rock-salt CdS (space group Fm-3m) by vdW-DF2 -> atomic volume 23.0 A^3/atom [observed: CdS (F-43m): volume 24.81 Å³/atom (diffraction)]
AuCu₂Sn₃ (space group No. 12) by DFT (PBEsol) -> atomic volume 19.7 A^3/atom
ZrTiO₄ (zirconium titanate) (space group No. 31) by r2SCAN meta-GGA -> atomic volume 18.9 A^3/atom
ZnSiO3 (space group C2/m) by MACE-MPA-0 (machine-learned potential) (remark: doubtful: it relaxed to a cell whose proportions differ from the given one's by over 8%) -> atomic volume 13.9 A^3/atom [observed: ZnSiO3 (C2/c): volume 11.05 Å³/atom (diffraction)]
SnSi₂O₆ (space group No. 21) by MACE-MPA-0+D3(BJ) (machine-learned potential) -> atomic volume 16.2 A^3/atom
TaNb₃As₃P (space group No. 1) by PET-MAD-S 1.6 (machine-learned potential) -> atomic volume 17.1 A^3/atom
Na3Bi (space group Fm-3m) by DFT (PBEsol) -> atomic volume 27.5 A^3/atom
Pb3SeTe2 (space group Immm) by DFT (PBEsol) -> atomic volume 31.7 A^3/atom
Al₃NPAs (space group No. 156) by r2SCAN meta-GGA -> atomic volume 17.6 A^3/atom
Hf₅ZrN₆ (space group No. 12) by DFT (PBE) -> atomic volume 11.7 A^3/atom
TiNbGe₄ (space group No. 22) by DFT (PBE) -> atomic volume 16.3 A^3/atom
CuAlSSe (space group Cc) by PET-OMAD-S+D3(BJ) (machine-learned potential) -> atomic volume 19.0 A^3/atom
Al₂SbAs (space group No. 115) by RPBE -> atomic volume 27.2 A^3/atom
Pb₄Zr₂HfSnO₁₂ (space group No. 107) by SevenNet-0 (machine-learned potential) -> atomic volume 14.8 A^3/atom
ZrO₂ (zirconium(IV) oxide) (space group No. 137) by r2SCAN meta-GGA -> atomic volume 11.3 A^3/atom [observed: volume 11.16 Å³/atom (diffraction)]
chalcopyrite CuInSe2 (space group I-42d) by PET-OMat-S (machine-learned potential) -> atomic volume 25.4 A^3/atom [observed: volume 24.30 Å³/atom (293 K, diffraction)]